First-principles data

[rVV10] Bi4 Cs1 Te6 in C2/m: atomic volume = 39 Å³ per atom [measured: volume 36.49 Å³/atom (293 K, diffraction)]
[HSE06+D3] MgCr2O4 in Cmcm: heat of formation = -2.5 eV atom⁻¹ [measured: MgCr2O4 (picrochromite, Fd-3m): formation enthalpy -1783.6 kJ/mol (298.15 K)]
[r2SCAN0] In2 Te3 in Imm2: unit-cell parameter a = 4.394 Å, b lattice parameter = 13.274 Å, lattice parameter c = 6.312 Å
[DFT-r2SCAN] A15 V3Ga: longitudinal elastic wave velocity = 5.84 km s⁻¹, transverse sound velocity vt = 3.19 km s⁻¹, ΘD = 439 K [measured: Debye temperature 310 K (calorimetric, 0 K value, argon-quenched from 1250 °C)]
[r2SCAN+rVV10] B2 TlCl: static k value = 39 [measured: static permittivity 31.9 (cubic, at 2 MHz)]
[r2SCANh] Br3 In1 in C2/m: heat of formation = -1.1 eV atom⁻¹ [measured: formation enthalpy -429 kJ/mol (298 K)]
[DFT-HSE06] layered Cs3Sb2I9: unit-cell parameter a = 8.629 Å, lattice parameter c = 10.470 Å [measured: a = 8.407, c = 10.399 Å (layered polymorph, 300 K, powder XRD)]
[HSE06+D3] hcp Ho: atomic volume = 30 Å³ per atom [measured: volume 31.12 Å³/atom (diffraction)]
[BLYP] LuAu2 in I4/mmm: unit-cell parameter a = 3.779 Å, lattice parameter c = 9.088 Å [measured: a = 3.623, c = 8.875 Å (MoSi2 type)]
[HSEsol] rhombohedral LaAlO3 in R-3c: stiffness matrix element C33 = 422 GPa, stiffness matrix element C44 = 129 GPa, stiffness matrix element C66 = 101 GPa [measured: C33 411 GPa (Brillouin scattering and ultrasound), C44 121 GPa (Brillouin scattering and ultrasound), C66 93 GPa (Brillouin scattering and ultrasound)]
[PBE0] Al4 Ba1 Se7 in Pc: unit-cell parameter a = 7.687 Å, b lattice parameter = 6.579 Å, lattice parameter c = 14.888 Å, lattice parameter β = 120.89 deg
[revPBE] SrGe2 in P-3m1: atomic volume = 27 Å³ per atom [measured: volume 25.11 Å³/atom (diffraction)]
[DFT-PBEsol] tetragonal CsPb2Br5 in I4/mcm: stiffness matrix element C33 = 14.7 GPa, stiffness matrix element C44 = 8.5 GPa, stiffness matrix element C66 = 16.8 GPa
[r2SCAN+D3] Al1 As1 (remark: without LO-TO splitting): highest phonon wavenumber at q = 0 (without LO–TO splitting) = 363 cm-1 [measured: highest zone-centre phonon 363 cm⁻¹ (zinc blende, Raman)]
[vdW-DF3-opt2] Al20 La1 V2 in Fd-3m: atomic volume = 17 Å³ per atom [measured: volume 16.99 Å³/atom (293 K, diffraction)]
[rev-vdW-DF2] Ba3Dy2P4S16 in Pbcn: unit-cell parameter a = 19.043 Å, b lattice parameter = 10.232 Å, lattice parameter c = 12.590 Å [measured: a = 19.112, b = 10.265, c = 12.602 Å (293 K, diffraction, on the paper's own axes)]